Simulation summary

With B3LYP, we obtain for zirconium triselenide (ZrSe$_{3}$) (P2$_{1}$/m) (remark: it relaxed far from the starting structure) a calculated electronic band gap of 1.88 eV. In the lab, it shows an optical gap of 1.25 eV (ZrSe3 type). With optB86b-vdW, we obtain for zinc-blende aluminium arsenide (F-43m) (remark: without LO-TO splitting) a maximum zone-center phonon frequency (no LO-TO splitting) of 351 cm^-1. Experiment gives it a highest zone-centre phonon of 363 cm⁻¹ (zinc blende, Raman). Calculations on disodium metasilicate (Na$_{2}$SiO$_{3}$) (Cmc2$_{1}$) with PET-OMATPES (a learned potential that was trained on r2SCAN), at its own relaxed structure and not DFT's yield a volume per atom of 12.6 Å3/atom. Experimentally, it has a volume of 12.58 Å³/atom (diffraction). Calculations on CsGdHgSe$_{3}$ (Cmcm) with vdW-DF-cx yield a calculated minimum direct band gap of 1.33 eV. In experiments on it, the band gap is 2.54 eV (orthorhombic, single crystal, (010) face). With LC-ωPBE, we obtain for monoclinic magnesium wolframate (structure relaxed at the r²SCAN level) a calculated minimum direct band gap of 10.47 eV. Experimentally, it has a band gap of 4.06 eV (wolframite, direct, optical absorption). With LAK, we obtain for manganese(II) metasilicate (MnSiO$_{3}$) (P2$_{1}$/c) a volume per atom of 11.7 Å3/atom. As measured, it has a volume of 11.39 Å³/atom (diffraction). Calculations on FeI2 (P-3m1) with BEEF-vdW yield a volume per atom of 35.2 Å3/atom. With r²SCAN, we obtain for rock-salt nickelous oxide a lattice constant a of 4.165 Å. In the lab, it shows a = 4.17 Å (cubic, 273 K). With BEEF-vdW, we obtain for Nb2AlC MAX phase (P63/mmc) an elastic stiffness coefficient c$_{33}$ of 297 GPa, an elastic stiffness coefficient c$_{44}$ of 141 GPa and an elastic stiffness coefficient c$_{66}$ of 109 GPa. Calculations on rhodium triantimonide (RhSb$_{3}$) (Im-3) with vdW-DF-cx yield an elastic stiffness coefficient c$_{33}$ of 189 GPa, an elastic stiffness coefficient c$_{44}$ of 47.3 GPa and an elastic stiffness coefficient c$_{66}$ of 47.3 GPa. Calculations on beta-gallium sesquioxide with revTPSS yield a bulk modulus of 165 GPa. When it is measured, the bulk modulus is 202 GPa (β). Calculations on sigma-phase Ta$_{2}$Al with PBE+D3 yield a volume per atom of 16.7 Å3/atom.